First-principles data

1. orthorhombic Y4ZnTe3 in Cmcm: r2SCAN+rVV10 V/N 28 Å³/atom
2. orthorhombic La4Zn3O9 in Pnma: r2SCAN0 V/N 14 Å³/atom
3. monoclinic HfTi2O6 in C2/m: r2SCAN meta-GGA V/N 11 Å³/atom
4. monoclinic Li4NiSi2O7 in Cc: r2SCAN+U V/N 10 Å³/atom
5. ZrCuSiAs-type LaMnAsO: r2SCAN meta-GGA V/N 19 Å³/atom
6. TcAlSi in I4mm: r2SCAN meta-GGA V/N 13 Å³/atom
7. huntite-type neodymium gallium borate: r2SCAN meta-GGA V/N 10 Å³/atom [measured: volume 9.77 Å³/atom (diffraction)]
8. orthorhombic SrAg2SiS4 in I222: r2SCAN meta-GGA V/N 22 Å³/atom
9. tetragonal Nb2NiSi2 in P4/mbm: r2SCAN meta-GGA V/N 14 Å³/atom
10. orthorhombic Cd3Ti2O7 in Cmc2_1: HSE06 hybrid DFT V/N 12 Å³/atom
11. orthorhombic Ti4CN2 in Cmcm: r2SCAN meta-GGA V/N 11 Å³/atom
12. triclinic Li7Cu5Mn12O32 in P1: r2SCAN+U V/N 10 Å³/atom
13. KLiZn3O4 in Cm: r2SCAN meta-GGA V/N 12 Å³/atom
14. monoclinic Zr4InN in P2/m: r2SCAN meta-GGA V/N 20 Å³/atom
15. monoclinic TlAgCdTe3 in Cm: r2SCAN meta-GGA V/N 35 Å³/atom
16. rhombohedral ordered Cd0.8Zn0.2S in R3m: HSE06 hybrid DFT V/N 24 Å³/atom